At the GGA-PBEsol level, the (001) surface plane of scheelite-type zirconium orthosilicate (slab thickness = 13.1 Å) shows a calculated smallest direct gap of 4.215 eV.
According to HSE06@PBE, the (112̄0) surface plane of AlGaAs₂ [P3m1] (slab thickness = 16.0 Å) has a calculated smallest direct gap of 1.877 eV.
According to r2SCANh, the (110) surface plane of Sc₂AlN₃ [I4/mmm] (slab thickness = 6.6 Å) has a calculated smallest direct gap of 1.956 eV.
At the PBE+D3(BJ) level, In₂TeSe [R3m] (remark: doubtful: the gap is so narrow that the bands may be crossed or inverted) shows a calculated smallest direct gap of 0.103 eV.
According to PBE0, the (112̄0) surface plane of InGaMgO₄ [R3m] (slab thickness = 5.0 Å) has a calculated smallest direct gap of 3.862 eV.
According to vdW-DF-cx, BiSbSe₂Te [R3m] has a calculated smallest direct gap of 0.324 eV. Experimentally, BiSbSe2Te (alloy, R-3m) has a band gap of 0.16 eV (300 K, onset of infrared transmittance).
According to r²SCAN, a sheet of TiPI [P3m1] (1 layer) has a calculated smallest direct gap of 1.116 eV.
According to GGA-PBE, the (11-20) surface of AlH3 [R-3c] (11.0 Å film) has a calculated smallest direct gap of 2.474 eV. Measurements on bulk AlH3 (R-3c) find an optical gap of 3.72 eV (powder, UV-vis diffuse reflectance absorption edge).
At the HSE06@PBE level, the (010) surface plane of In₂Hf₂O₇ [C2/m] (slab thickness = 9.0 Å) shows a calculated smallest direct gap of 4.519 eV.
At the GGA-PBE level, the (112̄0) surface plane of 2H-copper gallium oxide [P6₃/mmc] (slab thickness = 4.5 Å) shows a calculated smallest direct gap of 0.602 eV. Experiment gives bulk CuGaO2 (Pna21) a band gap of 1.47 eV (powder, diffuse reflectance absorption edge).
According to HSE, the (10-10) surface of wurtzite AlAs [P63mc] (13.8 Å film) has a calculated smallest direct gap of 2.373 eV. Experiment gives bulk AlAs (F-43m) a smallest direct gap of 3.1 eV (0 K, at zone centre).
According to WC, the (001) surface plane of cadmium antimonide (CdSb) [Pbca] (slab thickness = 17.1 Å) has a calculated smallest direct gap of 0.557 eV.
According to PBE+D2, the (001) surface plane of rock-salt scandium mononitride (slab thickness = 9.0 Å) (remark: doubtful: the gap is so narrow that the bands may be crossed or inverted) has a calculated smallest direct gap of 0.104 eV. As measured, bulk ScN (rock-salt, Fm-3m) has a smallest direct gap of 2.1 eV.
At the PBE+D3(BJ) level, a (110)-cut slab of indium(III) arsenide (InAs) (approximately 9 Å thick, with N on the outermost As sites) shows a calculated smallest direct gap of 0.173 eV.
At the r²SCAN level, the (0001) surface plane of α-quartz germanium oxide (slab thickness = 11.4 Å) shows a calculated smallest direct gap of 4.247 eV. In experiments on bulk GeO2 (hexagonal, quartz type, P3121), the band gap is 6.6 eV.
At the WC level, the (110) surface plane of β-silicon carbide (d_slab = 9.2 Å, hydrogen termination) shows a calculated smallest direct gap of 1.929 eV. As measured, bulk SiC (cubic, F-43m) has a smallest direct gap of 6.0 eV (300 K).